Simulation summary

In2Te (R-3m), at 6 GPa
functional: vdW-DF-cx
density of states N(E) averaged over approximately E$_F$ ± 0.2 eV: 0.337 states/eV per atom

tetragonal Lu$_2$Ga (I4/mmm)
functional: DFT (PBEsol)
volume: 23.0 Å3/atom

InAl3As3N (Pm)
functional: r2SCAN+SOC
remark: doubtful: it includes the strain energy of another functional's geometry
heat of formation: -0.49 eV atom⁻¹

orthorhombic RuPtAl$_2$ (Pmmm)
functional: optB88-vdW
volume: 14.3 Å3/atom

Zn4S2SeTe (I-42m)
functional: PET-MAD-S 1.6 (machine-learned potential)
heat of formation: -0.84 eV atom⁻¹

tetragonal PtNiCu$_2$ (I$\bar{4}$m2)
functional: DFT (PBEsol)
⟨ρλ⟩ (orientational average): 12.91 10⁻¹⁶ Ω m²
in-plane ρλ product: 12.59 10⁻¹⁶ Ω m²
(ρλ)_c: 13.60 10⁻¹⁶ Ω m²
ΔE (vs. P4/mmm phase): -2.69 meV atom⁻¹
ν$_H$: 0.352
longitudinal sound speed in the polycrystalline material: 4.838 km s⁻¹

cubic Sn$_3$As$_4$ (P$\bar{4}$3m)
functional: DFT (PBEsol)
volume: 27.0 Å3/atom

monoclinic ScGe$_2$InSeS$_4$ (Cm)
functional: r2SCAN meta-GGA
remark: without LO-TO splitting
highest-frequency Γ mode without LO–TO splitting: 298 cm⁻¹

Fe2InB2 (Cmmm)
functional: MACE-MPA-0 (machine-learned potential)
remark: not the ground state
G$_{VRH}$: 88.69 GPa
VRH-averaged elastic modulus E: 224.7 GPa
ν$_H$: 0.267
longitudinal sound speed in the polycrystalline material: 5.923 km s⁻¹
v$_t$ (polycrystal): 3.341 km s⁻¹
Debye temperature (elastic): 507.4 K

Re2STe3 (P-3m1)
functional: rVV10
density of states N(E) averaged over approximately E$_F$ ± 0.4 eV: 0.949 states/eV per atom

D03 Fe$_3$Ge, under uniaxial strain of +1.2% in the [111] direction
functional: optB88-vdW
volume: 11.7 Å3/atom
observed: unstrained Fe3Ge (P63/mmc): volume 12.21 Å³/atom (diffraction)

rhombohedral SnPS$_3$ (R$\bar{3}$), -3% strain along [11$\bar{2}$0], no Poisson relaxation
functional: r2SCAN+rVV10
lowest ω$_{opt}$(Γ) (< 0 if imaginary): 49.88 cm⁻¹

tetragonal Ag$_2$SbAlSe$_4$ (I$\bar{4}$)
functional: DFT (PBEsol)
heat of formation: -0.27 eV atom⁻¹

orthorhombic SrCaMgBiSb (Cmc2$_1$)
functional: DFT (PBEsol)
lowest ω$_{opt}$(Γ) (< 0 if imaginary): 46.11 cm⁻¹
average lattice thermal conductivity at 300 K: 1.522 W/(m·K)
direction-averaged lattice contribution to the thermal conductivity at 300 K with every element isotopically pure: 1.538 W/(m·K)

tetragonal ordered K$_{0.5}$Na$_{0.5}$CsSe (P4mm)
functional: r2SCAN+D3(BJ)
volume: 39.1 Å3/atom

trigonal TiTa$_2$Mo$_6$ (P$\bar{3}$1m)
functional: PET-OMat-S (machine-learned potential)
remark: without LO-TO splitting
highest-frequency Γ mode without LO–TO splitting: 245 cm⁻¹

tetragonal In$_2$GaP$_3$ (I$\bar{4}$m2), at 8 gigapascals
functional: PBEsol on HSE06 bands + SOC
μ$_h$ (300 K, directional average): 369.5 cm²/Vs
basal-plane μ$_p$ at 300 K: 378.7 cm²/Vs
hole mobility μ$_h$ along [001] at 300 K: 351.1 cm²/Vs

tetragonal ordered Mg$_3$Al$_{0.5}$Ga$_{0.5}$ (P4/mmm)
functional: OFR2
volume: 19.9 Å3/atom

trigonal CaPbSeO$_6$ (P312)
functional: HISS+SOC
bulk modulus B: 111 GPa

3R-NbS2 (R3m)
functional: rVV10
remark: without LO-TO splitting
highest-frequency Γ mode without LO–TO splitting: 371 cm⁻¹
observed: highest zone-centre phonon 450 cm⁻¹ (3-layer polytype, Raman spectroscopy)

trigonal BeZnTe$_2$ (P3m1)
functional: r2SCAN meta-GGA
lattice constant a: 4.149 Å
c lattice constant: 6.869 Å
density ρ: 5.345 g/cm^3
average nearest-neighbour interatomic distance: 2.507 Å
shortest center-to-vertex distance in the Te coordination polyhedron: 2.457 Å
longest Te bond length in the first coordination shell: 2.632 Å

orthorhombic WTi$_2$VC$_4$ (Pmm2)
functional: SevenNet-l3i5 (machine-learned potential)
remark: without LO-TO splitting
highest-frequency Γ mode without LO–TO splitting: 654 cm⁻¹

monoclinic Be$_2$Ge$_2$PBi$_3$ (C2)
functional: HSE06 hybrid DFT
heat of formation: 0.11 eV atom⁻¹

monoclinic Sc$_4$SiSeS$_2$ (P2/m)
functional: rSCAN
theoretical band gap: 0.00 eV

MnCoPtNi (Pmmm), +1.5% biaxial strain in the (001) plane
functional: optB86b-vdW
theoretical band gap: 0.00 eV

tetragonal Nb$_5$In (P4/mmm), +2.4% isotropic strain within the (001) plane
functional: r2SCAN+D3(BJ)-ATM
volume: 18.9 Å3/atom

rhombohedral CdAl$_4$As$_4$Te (R3m)
functional: r2SCAN meta-GGA
density ρ: 4.324 g/cm^3
average nearest-neighbour interatomic distance: 2.499 Å
lattice constant a: 4.090 Å
c lattice constant: 51.49 Å
average Te-site bond length (4 nearest neighbors): 2.740 Å

tetragonal WAl (P4/nmm)
functional: r2SCAN+D3(BJ)-ATM
heat of formation: -0.12 eV atom⁻¹

monoclinic Ca$_6$Se$_3$TeS$_2$ (C2/m)
functional: r2SCAN meta-GGA
directionally averaged hole effective mass (harmonic mean): 0.468 mₑ
highest Gamma-point phonon wavenumber of the calculated cell: 261.6 cm⁻¹
mixing enthalpy with respect to R$\bar{3}$m Ca$_2$SeTe and R$\bar{3}$m Ca$_2$SeS: 20.14 meV atom⁻¹

monoclinic Ba$_3$MoO$_6$ (C2/m)
functional: HSE06+BSE
binding energy of the first direct exciton: 1.256 eV
photon energy of the first optically allowed exciton resonance: 3.002 eV

PbS$_{4}$Si (No. 82)
functional: DFT (PBEsol)
remark: doubtful: two programs disagree under PBEsol
average lattice thermal conductivity at 300 K: 2.264 W/(m·K)
κ$_L$ perpendicular to c at 300 K: 2.003 W/(m·K)
direction-averaged lattice contribution to the thermal conductivity at 300 K with every element isotopically pure: 2.275 W/(m·K)

CdHg5S2Se4 (P1), +0.5% biaxial strain in the (001) plane
functional: Stillinger-Weber (force field)
remark: without LO-TO splitting
highest-frequency Γ mode without LO–TO splitting: 342 cm⁻¹